{"formula": "La2Mn2O3S2", "sg": "I4/mmm", "case": "on the lattice of La2Fe2O3S2", "xc": "HSE06 hybrid DFT", "net moment [μB per atom]": 1.11}
{"formula": "LiPtAl₂", "sg": "Fm3̄m", "xc": "PET-OMat-S (machine-learned potential)", "volume [Å³ per atom]": 14.1, "expt.": "volume = 13.44 Å³/atom (diffraction)"}
{"formula": "MoPd3", "sg": "P63/mmc", "xc": "DFT (PBEsol)", "bulk modulus [GPa]": 238}
{"formula": "Mg₆Se₂TeS₃", "sg": "P1", "xc": "r2SCAN meta-GGA", "remark": "without LO-TO splitting", "top optical phonon [cm⁻¹]": 342}
{"formula": "AgSn₂", "sg": "Fm3̄m", "xc": "DFT (PBEsol)", "calculated band gap [eV]": 0.00}
{"formula": "MgCd2ZnSe4", "sg": "P-42m", "xc": "revM11", "calculated band gap [eV]": 6.38}
{"formula": "Ba₂ScTaO₆", "sg": "I4/m", "case": "at the lattice parameters of Sr₂ScTaO₆", "xc": "r2SCAN meta-GGA", "static permittivity": 28.3}
{"formula": "CaCu2Sn2", "sg": "C2/m", "case": "-1.5% uniaxial strain along [001]", "xc": "r2SCAN meta-GGA", "lowest optical phonon at the zone centre (negative if imaginary) [cm⁻¹]": 94.25}
{"formula": "CdSiS₃", "sg": "R3̄", "xc": "rVV10", "elastic constant C13 [GPa]": 34.64, "elastic constant C33 [GPa]": 107.8, "elastic constant C44 [GPa]": 5.58, "Poisson's ratio (Hill average)": 0.384}
{"formula": "MnTeF", "sg": "P3m1", "case": "at the lattice parameters of MnSeF", "xc": "rVV10", "net moment [μB per atom]": 1.36}
{"formula": "V4AlC2P", "sg": "P-6m2", "xc": "r2SCAN meta-GGA", "volume [Å³ per atom]": 11.5}
{"formula": "BeCu₂SnTe₄", "sg": "I4̄2m", "xc": "r2SCAN+SOC", "density of states within about 0.2 eV of the Fermi level [states/eV per atom]": 0.089}